First-principles data

When Ba2F8Sn (space group C2/m) is calculated with r2SCAN, the calculated band gap is 5.4 eV. We ran HSE03 on C4Nb3Ta (space group Pm-3m) and found that its calculated band gap is 0.0 eV. When Cs2Li4PSb (space group Pmm2) is calculated with mBJ, the calculated band gap is 1.7 eV. When AlCuGa (space group P4/nmm) is calculated with HSE06, the calculated band gap is 0.0 eV. When K2Li2O4Pt (space group C2/m) is calculated with MGGAC, the calculated band gap is 2.2 eV. We ran mBEEF on Au2CuLa (space group I4/mmm) and found that its calculated band gap is 0.0 eV. We ran GW (G0W0@HSE06) on AsI5Sn4 (space group C2/m) and found that its calculated band gap is 0.9 eV. When CoAuCu (space group P3m1) (+1% biaxial strain in the (11-20) plane) is calculated with HISS, the calculated band gap is 0.0 eV. When titanium arsenide (space group P6_3/mmc) (pressurized to 2.5 GPa) is calculated with HSE06, the calculated band gap is 0.0 eV. When Cd3Pb2STe4 (space group R3m) is calculated with HSE06, the calculated band gap is 1.2 eV. We ran HSE06 on alpha-silver aluminum oxide ((0001) plane strained biaxially by +0.8%) and found that its calculated band gap is 2.8 eV. Experimentally, unstrained AgAlO2 (R-3m) has an optical gap of 3.6 eV (powder, diffuse reflectance). We ran r2SCAN on CN4Ru2W3 (space group P3m1) (in the Ti2W3CN4 lattice) and found that its calculated band gap is 0.0 eV. When TaW (space group Cmme) is calculated with HSE06, the calculated band gap is 0.0 eV. We ran HSE06 on Na2Ni3 (space group C2/m) and found that its calculated band gap is 0.0 eV. When Nb3Sb (space group Pm-3n) (pressurized to 2 GPa) is calculated with OFR2, the calculated band gap is 0.0 eV. As measured, Nb3Sb (A15, Pm-3n) at ambient pressure has a band gap of 0 eV (a metal, no gap). We ran LDA on C2Ge7Sn (space group I-4m2) ((100) plane strained biaxially by +2%) and found that its calculated band gap is 0.0 eV.